Ba3Si6N2O12 (P-3) by MACE-MPA-0+D3(BJ) (machine-learned potential) => energy of formation -2.9 eV/atom
AlGa2ScN4 (P-42m), neutral V(Al), 32-atom cell, from the pure elements by PBE => defect formation energy 8.6 eV
NbTiBa2O6 (P4/mmm), neutral Ba(i), 30-atom cell, from the pure elements by revPBE (remark: doubtful: it includes the strain energy of another functional's geometry) => defect formation energy 13.0 eV
SiSn (P3m1), Mg(Sn) (site 4 of 6), 1 in 18 by r2SCAN+D3(BJ) (remark: doubtful: it includes the strain energy of another functional's geometry) => substitution energy 1.1 eV
CuBa2O3(001) slab (Immm), 13.0 Å film by PBEsol => mean distance to the nearest neighbour 2.181 Å, distance between the film's outermost nuclei 10.29 Å, shortest distance between two atoms 1.890 Å
orthorhombic InS(001) slab, 7.9 Å film by PBEsol => surface energy 0.4 J/m2
SnCo2Sc2Si (Fmm2) by PBE (remark: doubtful: the cell and its end members may not have kept one structure) => energy of mixing from ScCoSn and ScCoSi in the Fmmm structure 41.54 meV/atom
CdBaNa2Sb2 (Pmc21) by SevenNet-l3i5 (machine-learned potential) => bulk modulus 23 GPa
α-Bi2O3 (P21/c) by PBEsol => volume 16 Å³/atom; vs lab value: volume 16.47 Å³/atom (diffraction)
CaF2 (Pmc21), (010) surface, 16.7 Å film by HSE06@PBE => electron affinity 1.6 eV
ZrHfSr2O6(100) slab (I4/m), 11.5 Å film by r2SCAN => calculated band gap 4.5 eV
zabuyelite (Li2CO3), (001) surface plane, 8.7 Å film by PBEsol (remark: doubtful: it includes the strain energy of another functional's geometry) => surface energy 0.3 J/m2
1T-HfSe2, freestanding sheet, 1 layer by LDA => electron affinity 5.2 eV
Te2Se(100) slab (C2), 18.0 Å film by LDA+SOC => calculated smallest direct gap 0.279 eV
NbWSi4 (Cmmm), (100) surface, 4.6 Å film by r2SCAN => work function 4.3 eV
Ti2PbSrO6 (Fm-3m) by SevenNet-0 (machine-learned potential) (remark: doubtful: the cell and its end members may not have kept one structure) => energy of mixing from SrTiO3 and PbTiO3 in the Pm-3m structure 0.124 meV/atom